Simulation summary

orthorhombic distrontium cuprate [Immm, No. 71], +2% biaxial strain in the (010) plane, other dimensions held / r2SCAN meta-GGA / calculated band gap 0.00 eV [measured: unstrained Sr2CuO3 (single-chain cuprate, Immm): band gap = 1.5 eV]